Calculations on Zn2PBr [I-42d] with r2SCAN+D3(BJ)-ATM yield an average volume per atom of 23.1 A^3/atom. With WC, we obtain for BaBiFZn [P4/nmm, No. 129] an average volume per atom of 24.3 A^3/atom. With PET-MAD-S 1.6 (machine-learned potential), we obtain for CaHfP [P4/nmm] an average volume per atom of 21.4 A^3/atom. With GGA-PBEsol, we obtain for Ir2Sn2Zn [C2/m, No. 12] an average volume per atom of 17.9 A^3/atom. Calculations on CaI2 (calcium iodide) [P-62m, No. 189] with GGA-PBEsol yield an average volume per atom of 33.1 A^3/atom. Calculations on MgAl2GeN4 [I-42m] with AM05 yield an average volume per atom of 11.2 A^3/atom. When unstrained BaSi2 (P-3m1) is measured, the volume is 25.20 Å³/atom (diffraction). With SevenNet-0 (machine-learned potential), we obtain for trigonal barium disilicide (-0.75% biaxial strain in the (10-10) plane) an average volume per atom of 25.6 A^3/atom. As measured, C4N6 (Cmce) at ambient pressure has a volume of 14.21 Å³/atom (150 K, diffraction). Calculations on C4N6 [Cmce, No. 64] (at 6 GPa) with r2SCAN+D3(BJ) yield an average volume per atom of 10.7 A^3/atom. Calculations on F6NO2Ru [Cmmm, No. 65] (at 6 GPa) with rVV10 (remark: doubtful: it relaxed to a cell whose proportions differ from the given one's by over 8%) yield an average volume per atom of 11.2 A^3/atom. Calculations on TlIn3P2Bi2 [C2] with MACE-MPA-0 (machine-learned potential) yield an average volume per atom of 32.8 A^3/atom. Calculations on Co4P4S3Se [R3, No. 146] (+1.2% biaxial strain in the (10-10) plane) with r²SCAN yield an average volume per atom of 13.8 A^3/atom. Calculations on FrScSe2 [P6_3/mmc, No. 194] with GGA-PBEsol yield an average volume per atom of 28.7 A^3/atom. With SevenNet-0+D3(BJ) (machine-learned potential), we obtain for AsCa2Rb2Sb [P4mm, No. 99] an average volume per atom of 36.8 A^3/atom. With rVV10, we obtain for Lu2PbF2 [R-3m] an average volume per atom of 20.4 A^3/atom. With HISS, we obtain for CoPd8 [I4/mmm, No. 139] an average volume per atom of 14.8 A^3/atom. Calculations on AuPd2Pt [P4/mmm, No. 123] with EAM (force field) yield an average volume per atom of 15.2 A^3/atom.